{"compound": "rhombohedral BaHfBi₂", "space_group": "R-3m, #166", "system": "+2% biaxial strain in the (0001) plane, other dimensions held", "method": "hybrid DFT (HSE06)", "calculated VBM–CBM gap [eV]": 0.0}
{"compound": "MnHfCl6", "space_group": "R-3", "method": "DFT (LDA)", "calculated VBM–CBM gap [eV]": 1.7}
{"compound": "TaW3Mo2", "space_group": "Cmm2", "method": "hybrid DFT (HSE06)", "calculated VBM–CBM gap [eV]": 0.0}
{"compound": "rhombohedral KNaPb₂Br₆", "space_group": "R3, #146", "system": "+0.8% uniaxial strain along [1-100]", "method": "DFT (r2SCAN)", "calculated VBM–CBM gap [eV]": 3.2}
{"compound": "rhombohedral InCrO₂", "space_group": "R-3m, #166", "method": "hybrid DFT (HSE06)", "remark": "doubtful", "calculated VBM–CBM gap [eV]": 0.8}
{"compound": "KCu3O2", "space_group": "P-3m1", "method": "hybrid DFT (HSE06)", "calculated VBM–CBM gap [eV]": 2.7}
{"compound": "trigonal Mg₂Al₂S₂Se₃", "space_group": "P-3m1, #164", "system": "-4.5% uniaxial strain along [1-100], other dimensions held", "method": "rVV10", "calculated VBM–CBM gap [eV]": 1.1}
{"compound": "Au6AgPd", "space_group": "Cmmm", "system": "on the lattice of Au6LiAg", "method": "DFT-PBEsol", "calculated VBM–CBM gap [eV]": 0.0}
{"compound": "L12 trinickel silicide", "system": "+2.25% shear strain between [110] and [001]", "method": "BEEF-vdW", "calculated VBM–CBM gap [eV]": 0.0, "experiment": "unstrained Ni3Si (Pm-3m): band gap = 0 eV (metallic, no gap)"}
{"compound": "rhombohedral NaKH₂", "space_group": "R3m, #160", "method": "DD-r2SCANH", "calculated VBM–CBM gap [eV]": 5.5}
{"compound": "orthorhombic NbTaW₂Si₂", "space_group": "Fmm2, #42", "system": "on the lattice of HfTaW2Si2", "method": "hybrid DFT (HSE06)", "calculated VBM–CBM gap [eV]": 0.0}
{"compound": "eta-AuSn₄", "space_group": "Ccce, #68", "system": "+1.6% biaxial strain in the (001) plane", "method": "AM05", "calculated VBM–CBM gap [eV]": 0.0}
{"compound": "rhombohedral Ba₃Be₃As₂PH₃", "space_group": "R3, #146", "method": "GW (G0W0 from HSE06)", "calculated VBM–CBM gap [eV]": 2.4}
{"compound": "low cristobalite (silicon dioxide)", "method": "DFT (LDA)", "calculated VBM–CBM gap [eV]": 5.5, "experiment": "SiO2 (phase not stated): band gap = 9.0 eV (indirect)"}
{"compound": "RbNaZn2Sb2", "space_group": "P-3m1", "method": "hybrid DFT (HSE06)", "calculated VBM–CBM gap [eV]": 1.3}
{"compound": "tetragonal PtCu₂Ga", "space_group": "P4/mmm, #123", "method": "hybrid DFT (HSE06)", "calculated VBM–CBM gap [eV]": 0.0}
{"compound": "orthorhombic K₂NaBr₃", "space_group": "Immm, #71", "method": "DD-PBE0", "calculated VBM–CBM gap [eV]": 7.2}
{"compound": "KSnS3", "space_group": "P-1", "system": "-1.5% biaxial strain in the (001) plane", "method": "hybrid DFT (HSE06)", "calculated VBM–CBM gap [eV]": 2.4}
{"compound": "MgGa2Se4", "space_group": "I-4", "system": "on the lattice of MgAl2Se4", "method": "DFT (LDA)", "calculated VBM–CBM gap [eV]": 1.7, "experiment": "unstrained MgGa2Se4 (defect chalcopyrite-like, tetragonal, I-4): band gap = 2.96 eV (powder, 300 K, UV-Vis-NIR diffuse reflectance)"}
{"compound": "monoclinic La₂AgAuIn₂Ga₄", "space_group": "C2, #5", "system": "+1.6% biaxial strain in the (001) plane, other dimensions held", "method": "hybrid DFT (HSE06)", "calculated VBM–CBM gap [eV]": 0.0}
{"compound": "monoclinic CsC₂O₂", "space_group": "C2/m, #12", "method": "hybrid DFT (HSE06)", "calculated VBM–CBM gap [eV]": 4.2}
{"compound": "monoclinic AuAlS₂", "space_group": "P2/c, #13", "system": "+0.75% uniaxial strain along [001]", "method": "DD-PBE0", "calculated VBM–CBM gap [eV]": 1.4}
{"compound": "orthorhombic Ra₃SrSe₄", "space_group": "Cmmm, #65", "method": "DD-RSH-CAM", "calculated VBM–CBM gap [eV]": 3.7}
{"compound": "triclinic MgSc₂SeSTe₂", "space_group": "P1, #1", "system": "on the lattice of MgIn2SeSTe2", "method": "hybrid DFT (HSE06)", "calculated VBM–CBM gap [eV]": 2.1}